Within r2SCAN+rVV10, R-3m YOF(0001) on P-3m1 ZrSe2(0001) is found to have an ideal work of separation (W_sep) of 0.345 J/m2, a d_min (film–substrate) of 3.28 Å and an interface dipole potential step ΔV of 0.333 eV. Within r2SCAN+rVV10, rhombohedral CdCN₂(11-20) covered by anti-ThCr2Si2-type La₂BiO₂(103) (remark: this method failed a lab check: work of separation) is found to have an ideal work of separation (W_sep) of 0.932 J/m2. the Cu(La) alloy at 550 K was studied in r²SCAN, where its intergranular segregation free energy equals -1.92 eV, its segregation energy at the most favorable site equals -2.42 eV and its excess volume per solute atom equals 22.4 Å³. Within a dielectric-dependent hybrid+SOC, the β-Ga₂O₃/β-Al₀.₇₅In₀.₅Ga₀.₇₅O₃ heterojunction, pseudomorphic on β-Al₀.₇₅In₀.₅Ga₀.₇₅O₃(001) is found to have a conduction band lineup (β-Al₀.₇₅In₀.₅Ga₀.₇₅O₃ measured from β-Ga₂O₃) of 0.150 eV, a theoretical bandgap of β-Ga₂O₃ of 4.80 eV and a theoretical bandgap of β-Al₀.₇₅In₀.₅Ga₀.₇₅O₃ of 4.94 eV. the cubic CdTe(111)B/orthorhombic SiS₂(100) interface was studied in r2SCAN+rVV10 with HSE06 band edges, where its valence band lineup (CdTe measured from SiS₂) equals 2.12 eV and its conduction band lineup (CdTe measured from SiS₂) equals -0.469 eV. tetragonal Na₂HgO₂(110) covered by cubic Rb₂S(110) was studied in r2SCAN+rVV10, where its ideal work of separation (W_sep) equals 0.388 J/m2, its d_min (film–substrate) equals 2.84 Å and its interface dipole potential step ΔV equals -0.673 eV. cubic BeSe(100) covered by cubic MgS(100) was studied in r2SCAN+rVV10, where its ideal work of separation (W_sep) equals 0.994 J/m2, its d_min (film–substrate) equals 2.10 Å and its interface dipole potential step ΔV equals -1.06 eV. R-3m HgIn(11-20) on F-43m BP(100) was studied in r2SCAN+rVV10, where its d_min (film–substrate) equals 2.32 Å and its interface dipole potential step ΔV equals -1.35 eV. the hexagonal BeO(10-10)/trigonal TiS₂(0001) interface was studied in r2SCAN+rVV10 with HSE06 band edges, where its valence band lineup (BeO measured from TiS₂) equals -2.33 eV and its conduction band lineup (BeO measured from TiS₂) equals 6.65 eV. 1L-HfSe₂ supported on Mg(0001) was studied in r2SCAN+rVV10 with HSE06 band edges (remark: this method failed a lab check: a barrier's change between two contacts, against spectra), where its electron injection barrier equals 0.200 eV and its hole injection barrier equals 0.936 eV. Within r²SCAN, a Ba/Si(100) Schottky junction is found to have a specific interfacial energy of -0.447 J/m2. Within r2SCAN+rVV10, hexagonal NbB₂(10-11) covered by fcc Cu(110) is found to have an ideal work of separation (W_sep) of 2.83 J/m2, a d_min (film–substrate) of 1.96 Å and a work function of Cu minus that of NbB₂ of 0.149 eV. Within r2SCAN+rVV10 with HSE06 band edges, P63/mmc Hf(0001) on F-43m ZnS(110) (remark: this method failed a lab check: a barrier's change between two metals on one substrate) is found to have an electron injection barrier of 0.774 eV and a hole injection barrier of 2.63 eV. Within r2SCAN+rVV10 with HSE06 band edges, the cubic BaF₂(110)/tetragonal SnO₂(110) interface is found to have a valence band lineup (BaF₂ measured from SnO₂) of -2.21 eV and a conduction band lineup (BaF₂ measured from SnO₂) of 3.77 eV. Within r2SCAN+rVV10 with HSE06 band edges, 1L-SnSe supported on VTe₂ (remark: this method failed a lab check: a barrier's change between two contacts, against spectra) is found to have an electron injection barrier of 1.34 eV and a hole injection barrier of 0.204 eV. Within r²SCAN, IrPt on amorphous SiO2 (remark: a learned potential made the glass) is found to have an EWF of 5.03 eV, a work function of the metal surface exposed by separating the interface of 5.37 eV and a work of adhesion Wad for rigid separation of 0.358 J/m2. Within r2SCAN+rVV10 with HSE06 band edges, the tetragonal BaMoO₄(001)/cubic CdS(100) interface is found to have a valence band lineup (BaMoO₄ measured from CdS) of -2.30 eV and a conduction band lineup (BaMoO₄ measured from CdS) of 1.11 eV. P63/mmc AuSn(0001) on Fm-3m SrO(100) was studied in r2SCAN+rVV10 (remark: this method failed a lab check: work of separation), where its ideal work of separation (W_sep) equals 0.903 J/m2. Within r2SCAN+rVV10, the Re(0001)/TaC(110) interface is found to have a separation work of 5.80 J/m2, a work of adhesion (capped at twice the metal surface energy) of 5.80 J/m2, a contact angle of 36.0 ° and an interface spacing of 2.07 Å. an a-La₀.₉Y₀.₁O₁.₅ gate dielectric on 4H-SiC was studied in dielectric-dependent PBE0 (remark: a learned potential made the glass), where its theoretical insulator bandgap Eg equals 5.12 eV. Within r2SCAN+rVV10 with HSE06 band edges, the cubic NaCl(100)/cubic PbS(100) interface is found to have a valence band lineup (NaCl measured from PbS) of -3.44 eV and a conduction band lineup (NaCl measured from PbS) of 2.80 eV. Within r²SCAN, hexagonal pentatitanium trisilicide is found to have an atomic volume of 15.3 Å³ per atom. Measurements on it find a volume of 15.57 Å³/atom (diffraction). Within r2SCAN+rVV10, Fm-3m NaCl(100) on R-3m RbErS2(10-11) is found to have an ideal work of separation (W_sep) of 0.234 J/m2, a d_min (film–substrate) of 2.74 Å and an interface dipole potential step ΔV of 0.584 eV. Within r2SCAN+rVV10, V₂Re₂C in P-3m1 (partner: Ru(0001)) is found to have a DFT (r2SCAN+rVV10) work of adhesion to the ruthenium (0001) surface of 6.82 J/m2.